Computed values

## monoclinic ordered K0.25Na0.25Li0.5BeP [#12]
LC-ωPBE results
polycrystalline shear wave velocity: 4.701 km/s
Debye temperature derived from elastic moduli: 611.9 K

## triclinic Hg2SiSeS3 [#1]
DFT (PBEsol) results
polycrystalline shear wave velocity: 1.770 km/s
Debye temperature derived from elastic moduli: 205.4 K

## YSc6InN8 [Cmmm]
DFT (PBEsol) results
polycrystalline shear wave velocity: 5.207 km/s
Debye temperature derived from elastic moduli: 754.4 K

## Ca2MgVO4 [Cmmm]
PET-OMat-S (machine-learned potential) results
remark: not the ground state
polycrystalline shear wave velocity: 4.651 km/s
Debye temperature derived from elastic moduli: 665.2 K

## Ba4Si3GeO12 [P1]
rigid-ion Morse (force field) results
polycrystalline shear wave velocity: 2.117 km/s
Debye temperature derived from elastic moduli: 274.3 K

## monoclinic PbSnGe7Si [#8]
PET-OMAD-S (machine-learned potential) results
polycrystalline shear wave velocity: 2.264 km/s
Debye temperature derived from elastic moduli: 256.2 K

## tetragonal CoBa3N2O [#123]
DFT (PBEsol) results
polycrystalline shear wave velocity: 2.222 km/s
Debye temperature derived from elastic moduli: 270.4 K

## monoclinic Zn2MgRbKSe4 [#8]
DFT (PBEsol) results
polycrystalline shear wave velocity: 1.978 km/s
Debye temperature derived from elastic moduli: 223.6 K

## PtCu [Pmmn]
DFT (r2SCAN) results
polycrystalline shear wave velocity: 1.830 km/s
Debye temperature derived from elastic moduli: 257.6 K
experimental value: PtCu (R-3m): Debye temperature 313.6 K (calorimetric, specific heat below 30 K)

## monoclinic Tl3Ag3Te5Se [#8]
PET-MAD-S 1.6 (machine-learned potential) results
polycrystalline shear wave velocity: 1.435 km/s
Debye temperature derived from elastic moduli: 158.6 K

## Sn2Ge5C [Cmm2]
GFN1-xTB (tight binding) results
polycrystalline shear wave velocity: 1.675 km/s
Debye temperature derived from elastic moduli: 200.8 K

## orthorhombic Ni2CuAl3 [#74]
SevenNet-0 (machine-learned potential) results
polycrystalline shear wave velocity: 2.835 km/s
Debye temperature derived from elastic moduli: 388.7 K